Simulation summary

Task: estimate the HSE06 hybrid DFT result for Hf1 S4 Se2 Ta2 (P-3m1, trigonal).
Answer: calculated band gap 0.00 eV

Task: estimate the GGA-PBEsol result for C1 Ga2 Ti6 (P4/mmm, tetragonal) (+2% [001] uniaxial strain).
Answer: calculated band gap 0.00 eV

Q: What does AM05 give for Be4Te3Se (Amm2) (+3% biaxial strain in the (010) plane)?
A: The calculated band gap is 1.57 eV.

Task: estimate the GGA-PBEsol result for ordered CdS0.2Se0.4Te0.4 (R3m, rhombohedral) (lattice fixed to that of Hg5SSe2Te2).
Answer: calculated band gap 0.00 eV

Q: What does BEEF-vdW give for L12 PtPd3?
A: The calculated band gap is 0.00 eV.

Q: What does r2SCAN meta-GGA give for Al5 Ir1 Ni2 Ru2 (P4mm, tetragonal)?
A: The calculated band gap is 0.00 eV.

Q: What does HSE06 hybrid DFT give for Co1 Ni1 O2 (R-3m, rhombohedral) (+3.6% biaxial strain parallel to (0001), zero out-of-plane strain)?
A: The calculated band gap is 0.00 eV.

Q: What does HSE06 hybrid DFT give for Ag3 Bi1 Te4 (I4/mmm, tetragonal)?
A: The calculated band gap is 0.00 eV.

Experimentally, unstrained SnSe2 (P-3m1) has a band gap of 1.31 eV (indirect absorption edge at 5-300 K).
Task: estimate the evGW0@r²SCAN result for 1T-SnSe2 (P-3m1) (-1.5% biaxial strain in the (0001) plane).
Answer: calculated band gap 1.39 eV

Q: What does HSE06 hybrid DFT give for Al5 As3 In1 P3 (P3m1, trigonal)?
A: The calculated band gap is 1.31 eV.

Task: estimate the HSE06+D3 result for YOI (R-3m).
Answer: calculated band gap 3.18 eV

Task: estimate the HSE06 hybrid DFT result for Al1 O1 (Immm, orthorhombic).
Answer: calculated band gap 2.89 eV

Q: What does GW (G0W0 from r²SCAN) give for La4O2Te3S (Cm)?
A: The calculated band gap is 1.36 eV.

Q: What does N12-SX give for chalcopyrite CdSnSb2 (ε_biax = +1.2% in the (100) plane)?
A: The calculated band gap is 0.00 eV.

Task: estimate the HSE06 hybrid DFT result for Cu1 Mg4 Rh1 (I422, tetragonal) (shear strain of +6.75% between the [110] and [001] directions).
Answer: calculated band gap 0.00 eV

In experiments on Te1 Zn1 (F-43m), the band gap is 2.26 eV.
Task: estimate the GGA-PBEsol result for Te1 Zn1.
Answer: calculated band gap 1.26 eV

Task: estimate the r2SCAN meta-GGA result for Cu1 K1 O1 (I4/mmm, tetragonal).
Answer: calculated band gap 1.60 eV

Task: estimate the r²SCAN+rVV10 result for AgYAl4 (Immm).
Answer: calculated band gap 0.00 eV

Q: What does HSE06 hybrid DFT give for Ag3 F1 O4 S1 (P-43m, cubic) (-1% [110] uniaxial strain)?
A: The calculated band gap is 2.61 eV.

Q: What does HSE06 hybrid DFT give for As1 C2 In1 Mo4 (P-6m2, hexagonal) (lattice fixed to that of V4InC2As)?
A: The calculated band gap is 0.00 eV.

Q: What does GGA-PBEsol give for S2 Sc2 Te1 (Immm, orthorhombic) (ε_biax = +4.5% in the (100) plane)?
A: The calculated band gap is 0.36 eV.

Q: What does DFT-LDA give for AgAuBr2Cl2 (P-1)?
A: The calculated band gap is 0.31 eV.

Experimentally, unstrained Si (4-layer polytype, P63/mmc) has a band gap of 1.2 eV (optical transmission).
Q: What does B3LYP give for hexagonal diamond Si (P63/mmc, hexagonal) (ε_biax = +3% in the (10-10) plane)?
A: The calculated band gap is 1.34 eV.

Q: What does GGA-PBEsol give for ordered Mg2Ta0.5Nb0.5N3 (Cm, monoclinic)?
A: The calculated band gap is 2.76 eV.